Computed values

TiTaCo (Fmmm), +4.5% biaxial strain in the (010) plane; EAM (force field); volume 16.3 Å³/atom
Ti₃Mo₄ (I4/mmm); HSE06; volume 15.9 Å³/atom
MgTi₂O₄ (Fd3̄m), -2.4% biaxial strain in the (111) plane; GFN1-xTB (tight binding); volume 9.0 Å³/atom
IrCo2Pt2 (P4/n); r2SCAN; volume 13.5 Å³/atom
HgAsP (R3m); HSE06 (remark: doubtful: it relaxed to a cell whose proportions differ from the given one's by over 8%); volume 27.0 Å³/atom
bismuth selenide (Bi₂Se₃) (C2/m), at 1 GPa; GFN1-xTB (tight binding); volume 24.1 Å³/atom [experimental value: Bi2Se3 (R-3m) at ambient pressure: volume = 28.38 Å³/atom (diffraction)]
PbSi₅C₃Ge₃ (P3m1); PBEsol; volume 15.7 Å³/atom
PdCo₃B₂ (Fmm2); PET-OMat-S (machine-learned potential); volume 9.5 Å³/atom